DFT results

- PtSnS (P213, #198): HSE06 calculated band gap 1.22 eV
- Sr3Fe2O5 (Immm, #71): PBEsol ΔH_f -2.18 eV per atom
- Mo4S4Se3Te (P3m1), neutral Se-on-S antisite (site 4 of 4), 36-atom cell, from the pure elements: MACE-MPA-0+D3(BJ) (machine-learned potential) formation energy 0.37 eV
- Sr2VO4, (001)-cut slab, ≈13 Å thick, Sr → Ba substitution at the outermost Sr sites: r2SCAN work function φ 1.24 eV
- Pb6Se2STe3 (Cm, #8): PBEsol ΔH_f -0.45 eV per atom
- TaSSe (P63mc, #186): optB86b-vdW density of states N(E) averaged over approximately E_F ± 0.2 eV 0.760 states/eV per atom
- ThAl2 (P6/mmm), (11-20) surface, 8.8 Å film: PBEsol density of states N(E) averaged over approximately E_F ± 0.2 eV 0.822 states/eV per atom
- CoNi3Si8 (Cmmm, #65): PBEsol a-axis length 7.577 Å, lattice constant b 10.67 Å, unit cell dimension c 3.795 Å
- Cu: LDA mean atomic volume 10.9 Å3/atom; vs expt.: volume = 11.81 Å³/atom (diffraction)
- Cd3S2Se (Cm, #8): PBE+D3 (remark: doubtful: it includes the strain energy of another functional's geometry) ΔH_f -0.67 eV per atom
- Ga2PAs (C2), Ge substituting for P (site 3 of 3), 1 in 9: PBE calculated width of the largest electronic gap close to E_F 0.453 eV, calculated electronic gap between occupied and empty levels 0.000 eV; vs expt.: undoped Ga2PAs (alloy, F-43m): band gap = 2.0 eV (300 K)
- Co2NiSi6 (Immm, #71), (100) surface, t_film = 7.6 Å: PBE mean nearest-neighbour distance 2.321 Å, z_max − z_min of the slab's atomic positions 5.874 Å, shortest nearest-neighbor distance 2.291 Å
- HfNb2VC4 (R3m, #160): r2SCAN density of states N(E) averaged over approximately E_F ± 0.2 eV 0.396 states/eV per atom
- In4NP2As (R3m, #160), neutral In vacancy defect (v_In) (next to 1 N), supercell size: 32 atoms: PBE (remark: doubtful) total spin magnetic moment of the cell 1.003 Bohr magnetons
- Sr3In6PbAs5 (P-62m, #189), middle dopant pair: PBEsol (remark: doubtful) energy change ΔE on forming the pair from isolated defects -0.248 eV
- InAlN2 (Cm, #8): PBEsol (remark: doubtful) harmonic average of the effective mass of holes over crystal directions 0.469 m_e
- Si2CGe (Pmn21): GFN1-xTB (tight binding) (remark: doubtful: it relaxed to a cell whose proportions differ from the given one's by over 8%) density of states N(E) averaged over approximately E_F ± 0.4 eV 0.082 states/eV per atom
- AlH3 (R-3c, #167), (11-20) surface, t_film = 8.8 Å: PBE (remark: doubtful: it includes the strain energy of another functional's geometry) surface energy γ 0.57 J/m²
- GaAl3As4 (Amm2), Sn substituting for Ga, 1 in 8: r2SCAN a-axis length 4.022 Å, lattice constant b 8.046 Å, unit cell dimension c 11.39 Å, mean distance between the dopant and its 4 nearest neighbours 2.618 Å, relative variation of the volume per atom 0.816 %
- Cs2AgYCl6 (I4/mmm), Te substituting for Cl, 1 in 18: PBEsol total spin magnetic moment of the cell 1.001 Bohr magnetons, highest spin magnetic moment among all atomic sites 0.408 Bohr magnetons
- MgHgSe2 (P3m1, #156), (11-20) surface, t_film = 6.4 Å: GLLB-SC calculated minimum direct energy gap 3.147 eV
- KFeSe2 (C2/c): PBE (remark: not the ground state) magnetic moment 0.73 μ_B/atom
- SnGeSe2 (P21/m, #11), two-dimensional structure, number of layers: 2: rev-vdW-DF2 harmonic average of the effective mass of holes over crystal directions 0.265 m_e
- wurtzite CuI, neutral I self-interstitial (I_i), 36-atom host supercell, I-rich regime: PBEsol formation energy 2.17 eV
- Ge3Si2C (P3m1, #156), Al-on-Si substitution (Al_Si) (next to 4 Ge), 1 out of 8: PBEsol substitution energy 0.43 eV
- GaAl4P3As2 (Imm2, #44), (100) surface, t_film = 5.9 Å: PBE0@PBE calculated band gap 1.69 eV
- CrTaC2 (R-3m, #166), (10-10) surface, t_film = 5.3 Å: PBE density of states N(E) averaged over approximately E_F ± 0.2 eV 0.503 states/eV per atom, spin polarization ratio near the Fermi energy -0.13 %, highest spin magnetic moment among all atomic sites 0.847 Bohr magnetons
- SnO2 (P3221, #154), (0001) surface, t_film = 6.3 Å: PBE+D3 calculated minimum direct energy gap 1.444 eV; vs expt.: SnO2 (P42/mnm): band gap = 3.5 eV (n-type electrode)
- W2S3Te (P-3m1), In substituting for W (next to 6 S), 8.33% In: PBE+D3(BJ) (remark: doubtful) total spin magnetic moment of the cell 0.202 Bohr magnetons, highest spin magnetic moment among all atomic sites 0.064 Bohr magnetons
- MgFeB4 (P6/mmm, #191): LDA density of states N(E) averaged over approximately E_F ± 0.4 eV 0.516 states/eV per atom, spin polarization ratio near the Fermi energy -25.38 %, highest spin magnetic moment among all atomic sites 1.791 Bohr magnetons
- MoNi, (001) film, about 11 Å thick ({001} on the underlying tetragonal axes), with Nb for the outermost Mo: PBE mean nearest-neighbour distance 2.554 Å, height difference Δz between the highest and lowest atoms 9.325 Å, shortest interatomic distance between a substituted site and the remainder of the film 2.527 Å
- Zr3Ge3N8 (R3), C substituting for N (next to 3 Ge), 1 in 16: HSE06 calculated width of the largest electronic gap close to E_F 2.060 eV, calculated electronic gap between occupied and empty levels 2.060 eV, total spin magnetic moment of the cell 1 Bohr magnetons, highest spin magnetic moment among all atomic sites 0.431 Bohr magnetons